DFT results

| Formula | Space group | Case | measured | Functional | Remark | Result |
|---|---|---|---|---|---|---|
| barium zirconium lead oxide Ba2ZrPbO6 | P4/mmm, No. 123 | (001) biaxial strain, ε∥ = +2.4%, ε⊥ = 0 | - | SevenNet-l3i5 (machine-learned potential) | - | minimum optical phonon frequency ω_min at the Γ point (imaginary modes negative) -51.23 cm-1 |
| BaZnF4 | R-3m | at 15 GPa | BaZnF4 (Cmc21) at ambient pressure: volume 14.93 Å³/atom (290 K, diffraction) | DFT (PBEsol) | - | mean atomic volume 12.1 Å³ per atom |
| hexagonal close-packed Pt | - | - | Pt (Fm-3m): volume 15.09 Å³/atom (diffraction) | PET-OMAD-S (machine-learned potential) | - | mean atomic volume 15.1 Å³ per atom |
| Ta3W2Ru5 intermetallic | P2/m, No. 10 | - | - | WC | - | average DOS within approximately ±0.2 eV of the Fermi level 0.627 states/eV per atom |
| In2GaPAs2 | P3m1, No. 156 | [0001] axis strained by +3%, remaining dimensions unchanged | - | DFT (PBEsol) | - | minimum optical phonon frequency ω_min at the Γ point (imaginary modes negative) 46.83 cm-1 |
| TiNb4CN4 | C2/m, No. 12 | uniaxial strain ε = +2% along [100] | - | DFT (PBEsol) | - | theoretical band gap Eg 0.00 eV |
| strontium gallium aluminum silicide SrGaAl2Si | P-3m1, No. 164 | - | - | DFT (PBE) | without LO-TO splitting | top zone-centre optical mode 346 cm-1 |
| KLaTi2O6 | Fm-3m | - | - | GW (G0W0 from PBEsol) | - | theoretical band gap Eg 3.27 eV |
| aluminum antimonide AlSb | - | - | bulk modulus 59.2 GPa | rSCAN | - | B0 56 GPa |
| Ac2ZnGe | Fm-3m | on the lattice of Ac2ZnSn | - | DFT (PBEsol) | - | average DOS within approximately ±0.2 eV of the Fermi level 0.971 states/eV per atom; mean Fermi velocity ⟨vF⟩ 3.631 10⁵ m/s; VRH shear modulus G 17.43 GPa; isotropic Young's modulus in the Voigt–Reuss–Hill (VRH) scheme 44.89 GPa; C11 55.54 GPa; C12 24.97 GPa |
| ScInN2 | R-3m | -1.2% biaxial strain in the (0001) plane | - | DFT (PBEsol) | - | unit-cell parameter a 3.207 Å; lattice parameter c 15.65 Å; ρ_calc 6.712 g/cm3; mean distance to the closest neighbouring atom 2.246 Å; shortest bond length from In to its first coordination sphere 2.303 Å; largest In–ligand distance in the first coordination shell 2.303 Å |
| Bi2BrICl4 | - | two-dimensional structure, biaxially strained in plane by +0.5% | - | DFT (PBE) | doubtful | IP 7.26 eV |
| Al3Co4 intermetallic | R-3m, No. 166 | cell parameters taken from Fe3Co4 | - | DFT-LDA | - | mean distance to the closest neighbouring atom 2.371 Å; avg. NN distance at the Al site (12 neighbors) 2.386 Å |
| Cs2LiSbI6 | Fm-3m, No. 225 | (001) biaxial strain, ε = +0.75% | - | DFT (PBEsol) | - | mean atomic volume 41.3 Å³ per atom |
| AgNO2 | Imm2, No. 44 | uniaxial strain ε = +1.2% along [100] | - | r²SCAN+D3(BJ) | doubtful | shortest bond length from O to its first coordination sphere 1.251 Å; largest O–ligand distance in the first coordination shell 1.251 Å |
| spinel CdGa2O4 | - | (001) biaxial strain, ε = -0.5% | unstrained CdGa2O4 (Fd-3m): band gap 3.5 eV (powder, diffuse reflectance) | HSE06@PBE | - | theoretical band gap Eg 3.28 eV |